Within PBEsol, a slab model of the (101) surface of IrNb (~9 Å thick) is found to have an a-axis length of 2.841 Å, a cell parameter along the b axis of 4.786 Å, an average nearest-neighbor distance ⟨dNN⟩ of 2.687 Å and a vertical distance between the top and bottom atoms of 6.783 Å. The point defect Mo_{V} in VMg3O4 [#221] (substituted fraction x = 1/4) was studied in r2SCAN, where its net spin magnetization integrated over the cell equals 0.959 Bohr magnetons and its largest local spin magnetic moment μ_spin equals 2.564 Bohr magnetons. Within WC, ZnBa2NSb [#11] is found to have an atomic volume of 27.9 Å^3/atom. Within HSEsol, PtSnVSe6 [#8] is found to have a magnetic moment of 0.16 μB per atom. Within r2SCAN, the neutral point defect Zr_{Pd} in AgPd2Zr [#123] (32-atom supercell, referenced to the pure elements) is found to have an energy of formation of 2.22 eV. The point defect Ti_{Ga} (site 3 of 3) in AlGa7As8 [#146] (substituted fraction x = 1/14) was studied in r2SCAN, where its net spin magnetization integrated over the cell equals 0.926 Bohr magnetons and its largest local spin magnetic moment μ_spin equals 0.720 Bohr magnetons. Within PBEsol, In2ScN3 [#164] is found to have an atomic volume of 12.1 Å^3/atom. Within r2SCAN, Cu substituting for Ag (site 2 of 2) in 4H-Ag [P63/mmc] (1 in 36) is found to have an energy of substitution of 0.43 eV. Within BEEF-vdW, a neutral Sn-on-Ti antisite in ScTiSnN [P-3m1] (32-atom cell) is found to have a density of states within about 0.4 eV of the Fermi energy of 0.477 states/eV per atom. Within PET-OMAD-S (machine-learned potential), Ag2RuV [#129] is found to have a bulk modulus K of 144 GPa. Within vdW-DF3-opt2, the neutral point defect N_{i} in ZnTiSc2N [#123] (30-atom supercell, referenced to the pure elements) (remark: doubtful: it includes the strain energy of another functional's geometry) is found to have an energy of formation of -2.89 eV. Within HSE06, the neutral point defect V_{Pt} (site 5 of 5) in PdPt14W [#123] (32-atom supercell, referenced to the pure elements) (remark: doubtful: it includes the strain energy of another functional's geometry) is found to have an energy of formation of 1.28 eV. The neutral point defect V_{Ta} (site 2 of 2) in TaTiCrC3 [#8] (24 atoms per supercell) was studied in PBEsol, where its density of states within about 0.4 eV of the Fermi energy equals 0.430 states/eV per atom, its net spin magnetization integrated over the cell equals 0.000 Bohr magnetons and its largest local spin magnetic moment μ_spin equals 0.000 Bohr magnetons. Cu6Pd2AuPt3 [#107] was studied in PET-OMat-S (machine-learned potential), where its S-wave velocity of the polycrystalline material equals 1.856 km/s and its θD from the mean sound velocity equals 259.1 K. Within r2SCAN+rVV10, the NiZrGe(001) surface [#62] (film 3.6 angstroms in thickness) is found to have a density of states within about 0.2 eV of the Fermi energy of 0.849 states/eV per atom. Within HSE12, the Sn2BaRb2Se4(010) surface [#12] (film 8.5 angstroms in thickness) is found to have a valence band maximum below the vacuum level of 4.28 eV. Within r2SCAN+SOC, Na substituting for Hf (12-fold site) in Hf5Te4 [I4/m] (1 in 15) is found to have a density of states within about 0.4 eV of the Fermi energy of 0.526 states/eV per atom. Within LDA, the point defect As_{Sb} (site 1 of 3) in hexagonal Sb2Te (substituted fraction x = 1/24) (remark: doubtful) is found to have a density of states within about 0.4 eV of the Fermi energy of 0.161 states/eV per atom. Within rev-vdW-DF2, a free-standing 2D crystal of SnMo2WS8 [#6] (1 ML) is found to have a work function of 5.74 eV. The point defect As_{N} (site 1 of 3) in AlGa2N3 [#115] (substituted fraction x = 1/24) was studied in LAK, where its theoretical width of the largest electronic gap close to EF equals 1.821 eV and its theoretical highest occupied to lowest unoccupied eigenvalue gap equals 1.821 eV. When AlGa2N3 (alloy, P63mc) is measured, the band gap is 4.09 eV (film, photoluminescence peak). Within r2SCAN, the point defect H_{O} (site 2 of 3) in θ-Al2O3 [#12] (substituted fraction x = 1/36) is found to have an a-axis length of 11.75 Å, a cell parameter along the b axis of 2.909 Å, a lattice constant c of 5.678 Å, a ⟨dNN⟩ (dopant site, 4-fold coordination) of 1.996 Å and a relative change in mean atomic volume of 0.535 %. A sheet of WVS4 [Cm] (1 layer) was studied in mBEEF, where its density of states within about 0.2 eV of the Fermi energy equals 0.441 states/eV per atom. the SnNiNb(110) surface [#216] (film 6.3 angstroms in thickness) was studied in optB86b-vdW (remark: doubtful: it includes the strain energy of another functional's geometry), where its surface energy γ equals 1.70 J/m^2. Within HSEsol+SOC, a slab model of the (100) surface of In2Hf5 (film thickness ~13 Å, {211}-oriented with respect to the parent cubic axes) is found to have a density of states within about 0.2 eV of the Fermi energy of 0.780 states/eV per atom.